First-principles data

Calculations on PbNb2O6 (P-31m) with r2SCAN yield a cell volume per atom of 14.5 A^3/atom. Experimentally, PbNb2O6 (R3m) has a volume of 13.62 Å³/atom (diffraction).
With r2SCAN+rVV10, we obtain for MgZnSb4 (F222) a cell volume per atom of 28.9 A^3/atom.
With r2SCAN, we obtain for SiB2S3 (R-3) a cell volume per atom of 19.6 A^3/atom.
With r2SCAN+rVV10, we obtain for Ca2TeSe (R-3m) a cell volume per atom of 28.8 A^3/atom.
Calculations on ordered Ga0.2Al0.8P (Imm2) with r2SCAN+rVV10 yield a cell volume per atom of 20.4 A^3/atom.
With r2SCAN+rVV10, we obtain for CoNi2Be3 (P-3m1) a cell volume per atom of 8.5 A^3/atom.
Calculations on TaPtGa (Cmcm) with r2SCAN yield a cell volume per atom of 15.6 A^3/atom.
Calculations on NaSmCoTaO6 (Pmn21) with r2SCAN yield a cell volume per atom of 11.1 A^3/atom.